PET-OMat-S (machine-learned potential) run on MnFePdNi (Pmmm) finished: elastic Debye temperature = 357.3 K
r²SCAN run on TaNi2Al5 (I4/mmm) finished: volume = 14 Å³/atom
MACE-MPA-0 (machine-learned potential) run on MoTlF6 (Fm-3m) finished: bulk modulus = 13 GPa
HSE run on Y3CuSe6 (P-1), +2% uniaxial deformation along [001] finished: energy relative to the unstrained cell = 1.954 meV/atom, uniaxial stress, positive in tension = 1.220 GPa
GGA-PBEsol run on ordered CuIn0.5Ga0.5O2 (P-6m2) finished: volume = 12 Å³/atom
GGA-PBEsol run on Ru4Ni5 (I4/mmm), lattice fixed to that of Fe4Ni5 finished: bulk modulus = 413 GPa
PET-MAD-S 1.6 (machine-learned potential) run on SnGe2STe2 (P-3m1), 1 GPa finished: volume = 26 Å³/atom
SevenNet-0 (machine-learned potential) run on CsLi2I3 (P-4m2) finished: formation energy = -1.5 eV/atom
GGA-PBEsol run on ordered Cd0.5Hg0.5Te0.75S0.25 (P1) (remark: doubtful: it relaxed to a cell whose proportions differ from the given one's by over 8%) finished: bulk modulus = 45 GPa
LAK run on PtCu2 (P-3m1) finished: density of states within about 0.2 eV of the Fermi level = 0.352 states/eV per atom, mean Fermi velocity = 8.498 10⁵ m/s
r²SCAN run on C14 YOs2, (0001) biaxial strain, ε = +3.6% finished: calculated band gap = 0.0 eV; vs experiment: unstrained YOs2 (C14, P63/mmc): band gap 0 eV (a metal, no gap)
optPBE-vdW run on tantalum arsenide (I41md), -2% uniaxial deformation along [100] finished: volume = 18 Å³/atom
r²SCAN run on ordered In0.75Ga0.25Te0.25S0.75 (Pm), +1% biaxial strain parallel to (001), zero out-of-plane strain finished: energy relative to the unstrained cell = 0.695 meV/atom, mean in-plane stress, positive in tension = 0.510 GPa
r²SCAN run on Sc3GaAl4N8 (Cm), -2% biaxial strain in the (010) plane (remark: doubtful) finished: hole mass (harmonic mean over directions) = 3.168 m_e
GGA-PBEsol run on Au2InSn (P4/mmm) finished: formation energy = -0.1 eV/atom
r²SCAN run on LaMn2Si2N (Cmmm) finished: density of states within about 0.4 eV of the Fermi level = 0.452 states/eV per atom, largest spin moment on one atom = 2.664 μB
MACE-MPA-0 (machine-learned potential) run on FeCo3Ni3 (P63/m), (0001) biaxial strain, ε = -1.2% finished: energy relative to the unstrained cell = 4.290 meV/atom, mean in-plane stress, positive in tension = -5.347 GPa
GGA-PBEsol run on Sn3Pb5O8 (Cm) finished: formation energy = -1.2 eV/atom
optB88-vdW+SOC run on plutonium disilicide (I41/amd) (remark: not the ground state) finished: density of states within about 0.2 eV of the Fermi level = 2.164 states/eV per atom, largest spin moment on one atom = 4.378 μB, largest orbital moment on one atom, in size = 2.115 μB
HSE run on BaCdO2 (P4/mmm) (remark: without LO-TO splitting) finished: highest zone-center phonon frequency = 398 cm-1
PBEsol+DMFT run on Sr2Fe2BiSbN (Cm) finished: largest lasting moment of a d shell in the paramagnet = 1.057 μB, largest instantaneous moment of a d shell = 2.087 μB, mass enhancement of the quasiparticles = 2.106
GGA-PBEsol run on BiSbSe3, 2D sheet finished: mean distance to the nearest neighbour = 2.806 Å, height between the outermost atoms = 6.929 Å, lattice constant a = 4.052 Å, lattice constant b = 7.040 Å, mean distance from the Se site to its first shell of neighbours = 2.916 Å
PBEsol+SOC run on URhAl (P-62m), +0.75% uniaxial deformation along [0001] finished: net magnetic moment = 0.5 μB/atom; vs experiment: unstrained URhAl (P-62m): saturation moment per atom 0.35 μB (single crystal, 2 K, SQUID magnetometry)
PET-OMAD-S (machine-learned potential) run on Ruddlesden-Popper Sr2SnO4 (I4/mmm) finished: volume = 15 Å³/atom
AM05 run on PdPb (Cmcm) finished: elastic constant C13 = 73.78 GPa, elastic constant C33 = 149.8 GPa, elastic constant C44 = 42.31 GPa, Poisson's ratio (Hill average) = 0.385, longitudinal speed of sound in a polycrystal = 3.205 km/s, transverse speed of sound in a polycrystal = 1.388 km/s
SevenNet-0 (machine-learned potential) run on HfTi2Ga4 (Immm) (remark: doubtful: it relaxed to a cell whose proportions differ from the given one's by over 8%) finished: volume = 17 Å³/atom
r²SCAN run on BaTa2As2O11 (R-3m) finished: mean electron effective mass = 0.68 m_e
PBEsol+DMFT run on Hf6CrSn2 (P-62m) finished: largest lasting moment of a d shell in the paramagnet = 0.267 μB, largest instantaneous moment of a d shell = 1.992 μB, mass enhancement of the quasiparticles = 1.049
GGA-PBEsol run on ordered Mg0.6Hg0.4S0.2Te0.8 (R3m) finished: volume = 32 Å³/atom
GGA-PBEsol run on As2TeO6 (Aea2) finished: mean electron effective mass = 0.58 m_e
MACE-MPA-0 (machine-learned potential) run on La4Hf2O (I4/mmm) finished: volume = 29 Å³/atom
PBEsol+DMFT run on Ru3Co2Ni5 (R-3m) finished: calculated band gap = 0.0 eV